First-principles data

crystal & symmetry & system & measured & theory & remark & result \\
\hline
Co$_3$Fe$_5$Ta$_8$V$_8$ & P422 & - & - & GGA-PBEsol & - & energy of formation -0.09 eV per atom \\
pyrochlore Lu$_2$O$_7$Zr$_2$ & - & - & - & GGA-PBEsol & - & onset of strong absorption (10 per μm) 4.391 eV; reflectance at 589 nm 15.70 %; refractive index at 589 nm 2.313; extinction coefficient at 589 nm 0.000; refractive index at 193 nm 2.734; extinction coefficient at 193 nm 1.141 \\
Hf$_4$S$_9$TeZr & P3m1 & neutral point defect V$_\text{S}$ (site 8 of 9), 45-atom cell, from the pure elements & - & r2SCAN+rVV10+SOC & doubtful: it includes the strain energy of another functional's geometry & defect formation energy 4.02 eV \\
BaV2F12 & P1 & sheet, 1 layer & - & r2SCAN+rVV10 & - & electron affinity 6.90 eV \\
Al$_2$Cu$_2$Ni & - & (0001)-cut slab, about 10 Å thick (on the ordered crystal's own axes) & - & HSE06 & - & calculated band gap 0.00 eV \\
Ba3W2O9 & R-3c & Ce substituting for W, 1 in 4 & - & r2SCANh & - & calculated widest gap near the Fermi level 2.510 eV; calculated gap between filled and empty levels 1.139 eV; net spin moment of the cell 2 μB; largest spin moment on one atom 0.431 μB \\
BiGaSb$_2$Se$_6$ & - & two-dimensional (2D) nanosheet & - & GGA-PBEsol & - & lattice constant a 4.005 Å; lattice constant b 6.797 Å; height between the outermost atoms 7.136 Å \\
SnV$_2$ & I4/mmm & (110) surface plane, 6.9 Å film & - & r²SCAN & - & mean distance to the nearest neighbour 2.526 Å; distance between the film's outermost nuclei 5.347 Å; shortest distance between two atoms 2.398 Å \\
Cu2ZnGeS2Se2 & Pmn21 & (110) surface, 10.0 Å film & Cu2ZnGeS2Se2 (alloy, I-4): band gap 1.69 eV (film, external quantum efficiency edge) & HSE12s & - & calculated band gap 2.29 eV \\
ilmenite-type ZnSnO3 & R-3 & Co substituting for Zn, 1 in 8 & - & GGA-PBEsol & - & net spin moment of the cell 3.074 μB; largest spin moment on one atom 2.559 μB \\
AuSn4 & - & (010) film, about 12 Å thick & - & SOGGA & doubtful & density of states within about 0.2 eV of the Fermi level 0.513 states/eV per atom \\
Ge$_6$Ti$_2$V & C222 & (001) surface plane, 20.0 Å film & - & HSE06 & doubtful: it includes the strain energy of another functional's geometry & surface energy 1.73 J/m² \\
As$_2$Mo$_2$P & Imm2 & - & - & OFR2 & doubtful: it includes the strain energy of another functional's geometry & energy of formation -0.32 eV per atom \\
GePrTi & P4/nmm & (100) surface plane, 4.0 Å film & - & PBEsol+SOC & - & surface energy 1.43 J/m² \\
AsBrS & P2$_1$/m & two-dimensional (2D) nanosheet, 2 layers & - & HISS & - & calculated smallest direct gap 2.413 eV \\
AlPb$_2$Ti$_5$ & I4/mcm & (101) surface plane, 9.3 Å film & - & HSE06 & - & density of states within about 0.2 eV of the Fermi level 0.737 states/eV per atom \\